formula & space group & system & theory & atomic volume [Å3/atom] & measured \\
\hline
BaAg2As2 & I4/mmm & +1.6% uniaxial strain along [001] & PET-MAD-S 1.6 (machine-learned potential) & 24 & unstrained BaAg2As2 (I4/mmm): volume = 23.02 Å³/atom (295 K, diffraction) \\
tetragonal CaO4W & - & +2% isotropic strain within the (100) plane & r²SCAN & 13 & unstrained CaO4W (I41/a): volume = 13.02 Å³/atom (298 K, diffraction) \\
SnZrS3Te & P3m1 & - & r²SCAN+rVV10 & 25 & - \\
Ag4O8SiSnZn2 & P1 & -0.8% isotropic strain within the (100) plane & PBEsol & 14 & - \\
AlFe2Ti & Fm-3m & - & LDA & 12 & - \\
Ti5W2 & I4/mmm & - & r²SCAN & 17 & - \\
Pd3Ta & Pmmn & - & PET-OMat-S (machine-learned potential) & 16 & Pd3Ta (I4/mmm): volume = 15.01 Å³/atom (diffraction) \\
Co3PtCu4 & P2/m & +1.6% biaxial strain in the (001) plane & r²SCAN & 12 & - \\
BaGe4O6Sr & Amm2 & - & PBEsol & 17 & - \\
MnO6Y2Zn & C2/m & FM state & PBEsol & 11 & - \\
MgZnSn2P4O16 & C2/m & -1.5% biaxial strain in the (001) plane & PBEsol & 11 & - \\
NpSi3 & P4/mmm & - & HSE06 & 17 & - \\